Computed values

BiSb$_2$Te$_4$ in R$\bar{3}$m, #166
functional: r²SCAN, from the Fermi surface
mean plasma frequency: 4.92 eV

CeThSi4 in I-4m2
functional: r²SCAN
remark: the magnetic order is undecided
largest atomic moment: 0.79 μB
magnetisation: 0.00 T
size of the spin polarisation at Fermi level: 0.00 %
lead of parallel spins over the best other order: -2 meV per magnetic atom

Sc$_2$Cu$_3$Si in P6$_3$/mmc, #194
functional: r²SCAN
net magnetic moment: 0.00 μB/atom

Chevrel-phase NaMo$_6$Se$_8$
functional: PBEsol
density: 6.74 g/cm³
energy above competing phases: 37 meV/atom
states at Fermi level: 0.62 per eV per atom

Ba$_2$Zn$_2$Sb$_2$O in P6$_3$/mmc, #194
functional: Boltzmann equation in r²SCAN
share of the lattice thermal conductivity that is tunnelling between modes at 300 K by the Boltzmann equation in r2SCAN: 4.56 %
ratio of the best direction's lattice thermal conductivity to the worst's at 300 K by the Boltzmann equation in r2SCAN: 1.37
lattice thermal conductivity in its worst direction at 300 K by the Boltzmann equation in r2SCAN: 2.33 W/(m K)
mean width of the phonons, as a share of their frequency, at 300 K by the Boltzmann equation in r2SCAN: 1.70 %
mean lattice thermal conductivity at 300 K by the Boltzmann equation in r2SCAN: 2.91 W/(m K)

AgHg$_2$AlTe$_4$ in I$\bar{4}$2m, #121
functional: HSE06
calculated band gap: 0.97 eV

wurtzite gallium arsenide
functional: r²SCAN
volume: 22.8 Å³/atom
measured: GaAs (F-43m): volume = 22.59 Å³/atom (diffraction)

Lu$_4$HfN$_4$ in I4/m, #87
functional: r²SCAN
density: 11.97 g/cm³
energy above competing phases: 89 meV/atom
cohesive energy: 6.52 eV/atom
states at Fermi level: 0.28 per eV per atom

Ag$_2$BeGeO$_4$ in I$\bar{4}$, #82
functional: r²SCAN
calculated band gap: 0.97 eV

Ca$_2$Co$_2$GeN in Immm, #71
functional: r²SCAN
shear modulus: 40 GPa
Young's modulus: 104 GPa

Li$_7$TaO$_6$ in R3, #146
functional: at 0 K, r²SCAN
largest clamped Pockels coefficient r: 0.97 pm/V
largest clamped n³r over the permittivity along the field: 0.48 pm/V
clamped n³r in the best direction: 5.6 pm/V

CsNbOBr$_4$ in C2, #5
functional: HSE06
calculated band gap: 3.02 eV

TiNbB$_4$ in P6/mmm, #191
functional: r²SCAN
density: 5.75 g/cm³
energy above competing phases: -4 meV/atom
cohesive energy: 6.91 eV/atom
states at Fermi level: 0.23 per eV per atom

CaPtZn$_2$ in Cmcm, #63, spin-orbit: if heavy
functional: Ziman's formula (on r²SCAN's electron-phonon coupling, with PBEsol's spin-orbit correction)
rise of the phonon-limited resistivity with temperature at 300 K in r2SCAN, with any correction for spin-orbit coupling: 0.345 % per K

Cu$_2$ZnSiTe$_2$Se$_2$(100) surface in P1, #1
functional: r²SCAN
surface energy: 0.40 J/m2

BeB$_2$C$_2$ in Pmmn, #59
functional: r²SCAN
shear modulus: 163 GPa
Young's modulus: 386 GPa

FeRh$_5$Ga$_4$ in R$\bar{3}$m, #166, gap: HSE06, wavelength: 365, period: 100, width: 30, height: 150
functional: Meep, on r²SCAN
wire-grid extinction ratio at 365 nm: 31.1 dB
wire-grid transmittance at 365 nm: 66 %

Cu2CoTeO6 in I212121
functional: r²SCAN+U
formation energy: -1.07 eV/atom

KSmB$_{12}$ in Fm$\bar{3}$m, #225
functional: PBEsol
bulk modulus: 157 GPa

MgZn$_2$Te$_3$(100) surface in Cmc2$_1$, #36
functional: r²SCAN+rVV10
surface energy: 0.37 J/m2

Pr2PdGa7 in P-4m2
functional: PBEsol
resistivity times mean free path: 21.6 10⁻¹⁶ Ω m²
resistivity times mean free path, along the best axis: 18.8 10⁻¹⁶ Ω m²
resistivity times mean free path, along the worst axis: 30.8 10⁻¹⁶ Ω m²
spin polarisation of the current, negative for the minority spin: 0.00 %

Hg$_3$BeS$_4$ in I$\bar{4}$2m, #121, temperature: 300, mass of: Hg, mass: 112.4
functional: Boltzmann equation in the hybrid HSE06, with Hg's mass set to 112.4
share of the lattice thermal conductivity that is tunnelling between modes at 300 K by the Boltzmann equation in HSE06, with one element's mass changed: 12.29 %
share of the heat-carrying phonons' scattering that is by four-phonon collisions at 300 K by the Boltzmann equation in HSE06, with one element's mass changed: 28.4 %
free path beyond which half of the heat is carried at 300 K by the Boltzmann equation in HSE06, with one element's mass changed: 61.6 nm
lattice thermal conductivity along a at 300 K by the Boltzmann equation in HSE06, with one element's mass changed: 1.56 W/(m K)
lattice thermal conductivity along b at 300 K by the Boltzmann equation in HSE06, with one element's mass changed: 1.56 W/(m K)
lattice thermal conductivity along c at 300 K by the Boltzmann equation in HSE06, with one element's mass changed: 1.44 W/(m K)

In$_5$P$_3$S$_3$ in Pmm2, #25
functional: r²SCAN+rVV10
calculated band gap: 1.14 eV

LiSr$_3$Tl in Pmmn, #59
functional: r²SCAN+rVV10
remark: the magnetic order is undecided
net magnetic moment: 0.09 μB/atom